Simulation summary

tetragonal NaSn₂ (I4/mmm, No. 139)
functional: PBE+D3
volume: 27 Å³/atom
measured: NaSn2 (C2/m): volume = 28.91 Å³/atom (150 K, diffraction)

tetragonal YTaO₄ (yttrium tantalate) (P-4m2, No. 115)
functional: SevenNet-0 (machine-learned potential)
volume: 12 Å³/atom
measured: YTaO4 (P2/c): volume = 12.25 Å³/atom (diffraction)

rhombohedral ScYN₂ (R-3m, No. 166)
functional: PBEsol
energy of formation: -1.9 eV/atom

orthorhombic LiGaAsCl (I2₁2₁2₁, No. 24), biaxially strained by -1% in the (010) plane
functional: PBEsol
volume: 22 Å³/atom

tetragonal La₃FeAl₂O₉ (P4/mmm, No. 123), biaxially strained by -2% in the (110) plane
functional: PBEsol
volume: 11 Å³/atom

rhombohedral InTe (indium monotelluride) (R3m, No. 160)
functional: PBE+D3(BJ)
energy of formation: -0.3 eV/atom
measured: InTe (I4/mcm): formation enthalpy = -71.2 kJ/mol (298.15 K, direct synthesis in a calorimetric bomb)

monoclinic RuNiGeSi (P2₁/m, No. 11)
functional: PBEsol
density of states within about 0.2 eV of the Fermi level: 0.346 states/eV per atom

Li3MnZn2Ge2 (P-3m1)
functional: PBE
volume: 16 Å³/atom

cubic EuSrHfZrO₆ (F-43m, No. 216)
functional: MACE-MPA-0+D3(BJ) (machine-learned potential)
volume: 14 Å³/atom

orthorhombic Fe₂PtNi₉ (Cmmm, No. 65)
functional: PBEsol
volume: 11 Å³/atom

TiMoRuCo (Pmmm)
functional: PBE
volume: 14 Å³/atom

trigonal SiC (silicon carbide) (P3m1, No. 156)
functional: PBE
lowest optical phonon at the zone centre (negative if imaginary): 181.7 cm⁻¹

L10 iron platinum
functional: EAM (force field)
elastic constant C44: 87.69 GPa

orthorhombic LaLuNi₂O₆ (Imm2, No. 44), NM calculation
functional: PBEsol
density of states within about 0.2 eV of the Fermi level: 0.391 states/eV per atom
energy relative to the ferromagnetic start: 1.16 meV per Ni atom

rhombohedral YIn₂GaO₆ (R3, No. 146), with the lattice vectors of BiIn₂GaO₆
functional: PBE
bulk modulus: 126 GPa

Sr2SnPbO6 (Fm-3m)
functional: r²SCAN
volume: 14 Å³/atom

monoclinic In₂O₃ (indium oxide) (C2/m, No. 12), biaxially strained by +2% in the (100) plane
functional: PET-OMAD-S+D3(BJ) (machine-learned potential)
volume: 13 Å³/atom
measured: unstrained In2O3 (R-3c): volume = 12.61 Å³/atom (diffraction)

rhombohedral Tb₂V₅Co₆Ni₆ (R-3m, No. 166)
functional: PBE
energy of formation: -0.2 eV/atom

monoclinic Fe₂PtNi (P2/m, No. 10), biaxially strained by +0.75% in the (001) plane
functional: RPBE
density of states within about 0.2 eV of the Fermi level: 0.926 states/eV per atom
mean Fermi velocity: 3.061 10⁵ m/s
spin polarisation near the Fermi level: -64.15 %
largest spin moment on one atom: 2.887 μB

Ti2NbVN4 (R3m)
functional: BLYP
density of states within about 0.2 eV of the Fermi level: 0.506 states/eV per atom

trigonal Al₂PAs (P3m1, No. 156)
functional: PET-OMat-S+D3(BJ) (machine-learned potential)
volume: 21 Å³/atom

rhombohedral CdSnPBi (R3m, No. 160)
functional: PET-OMat-S (machine-learned potential)
energy of formation: 0.0 eV/atom

α-Ti (P63/mmc)
functional: vdW-DF2
lowest optical phonon at the zone centre (negative if imaginary): 111.5 cm⁻¹

orthorhombic Ti₂TaAl₃ (Pmmm, No. 47), biaxially strained by +1% in the (100) plane
functional: EAM (force field)
remark: doubtful: it relaxed to a cell whose proportions differ from the given one's by over 8%
energy relative to the unstrained cell: 1.807 meV/atom
mean in-plane stress, positive in tension: 1.604 GPa